DFT results

VIr3 [Pm-3m] by LDA (remark: without LO-TO splitting) -> highest zone-center phonon frequency 194 cm-1
B2Ga2Al3P7 [R3m] by PBEsol -> hole mass (harmonic mean over directions) 0.283 m_e, shear modulus (Hill average) 56.24 GPa, Young's modulus (Hill average) 141.3 GPa, elastic constant C11 167.1 GPa, elastic constant C12 54.15 GPa
KAgGeCl6 [F-43m, No. 216] by PBEsol (remark: without LO-TO splitting) -> highest zone-center phonon frequency 332 cm-1
IrAsTe [Pmn2_1, No. 31] by PBEsol -> shear modulus (Hill average) 82.01 GPa, Young's modulus (Hill average) 207.6 GPa, Poisson's ratio (Hill average) 0.266, longitudinal speed of sound in a polycrystal 4.887 km/s, transverse speed of sound in a polycrystal 2.761 km/s, elastic Debye temperature 335.1 K
CsNaLiSb [R3m, No. 160] by r2SCAN -> formation energy -0.59 eV/atom
MgVO3 [Cmcm] by AM05 (remark: doubtful: it includes the strain energy of another functional's geometry) -> formation energy -2.55 eV/atom
Lu2Y2GaN5 [R-3m, No. 166] by HSE06 -> bulk modulus 184 GPa
Ta6NiPt3 [Amm2, No. 38], +0.75% biaxial strain in the (100) plane by PET-OMat-S (machine-learned potential) (remark: without LO-TO splitting) -> highest zone-center phonon frequency 177 cm-1
SrCdSn [P6_3mc, No. 186] by PBEsol -> elastic constant C33 56.02 GPa, elastic constant C44 39.30 GPa, Poisson's ratio (Hill average) 0.208, longitudinal speed of sound in a polycrystal 3.668 km/s, transverse speed of sound in a polycrystal 2.228 km/s, elastic Debye temperature 241.3 K
CsTiO6I [P312], -3% biaxial strain in the (0001) plane by PBEsol -> volume 16.7 Å³/atom
Ni2SiO4 [Fd-3m], +3% biaxial strain in the (111) plane by rigid-ion Morse (force field) -> energy relative to the unstrained cell 19.41 meV/atom, mean in-plane stress, positive in tension 10.36 GPa
lanthanum dibromide (LaBr2) [R3m, No. 160] by rVV10 (remark: doubtful: the average over energy may be far from the value at the Fermi level itself, and can even change the other way) -> density of states within about 0.2 eV of the Fermi level 1.517 states/eV per atom
GaBP2 [P-4m2, No. 115], +0.5% uniaxial strain along [001] by PBEsol (remark: without LO-TO splitting) -> highest zone-center phonon frequency 674 cm-1
InAl3P2As2 [Amm2], +1.2% uniaxial strain along [100] by WC -> computed band gap 1.06 eV
Pb2NiN2 [Fmmm] by LDA -> net magnetic moment 0.00 μB/atom
ordered In0.25Ga0.25Al0.5N [P-42m, No. 111], +1.6% biaxial strain in the (110) plane by r2SCAN -> volume 12.1 Å³/atom
Li5AgSb2O8 [P-4, No. 81] by PBEsol (remark: doubtful) -> hole mass (harmonic mean over directions) 5.039 m_e
ordered Sc0.25In0.5Ga0.25N [P3m1, No. 156] by PET-MAD-S 1.6 (machine-learned potential) -> mean lattice thermal conductivity at 300 K 48.29 W/(m K), lattice thermal conductivity across the c axis at 300 K 55.95 W/(m K), lattice thermal conductivity along the c axis at 300 K 32.97 W/(m K), mean lattice thermal conductivity at 300 K with a single isotope of each element 48.90 W/(m K)
La2InCuSi2 [P-6m2, No. 187] by LDA -> density of states within about 0.2 eV of the Fermi level 0.694 states/eV per atom
Ti3TaN [Pm-3m, No. 221] by PBEsol+DMFT -> largest lasting moment of a d shell in the paramagnet 0.074 μB, largest instantaneous moment of a d shell 1.563 μB, mass enhancement of the quasiparticles 1.127
MgY2SiN4 [I-42m] by r2SCAN -> static dielectric constant 12.3
ordered Al0.25In0.75P [P-43m, No. 215], -2% uniaxial strain along [111] by r2SCAN -> lattice constant a 5.773 Å, density 4.276 g/cm³, mean distance to the nearest neighbour 2.437 Å, shortest distance from In to its first shell of neighbours 2.528 Å, longest distance from In to its first shell of neighbours 2.546 Å, mean transverse strain 0.463 %
ordered Ga0.625Al0.375Te0.125Se0.875 [P3m1, No. 156], -2.25% biaxial strain in the (0001) plane by r²SCAN+D3(BJ) -> strain normal to the (0001) plane 1.207 %
ZrCoBi [F-43m, No. 216], -1% uniaxial strain along [110] by r2SCAN -> lowest optical phonon at the zone centre (negative if imaginary) 175.9 cm⁻¹, mean lattice thermal conductivity at 300 K 17.86 W/(m K), mean lattice thermal conductivity at 300 K with a single isotope of each element 18.25 W/(m K); vs experiment: unstrained ZrCoBi (F-43m): thermal conductivity = 9 W/(m K) (polycrystal, 295 K, less the electrons' part)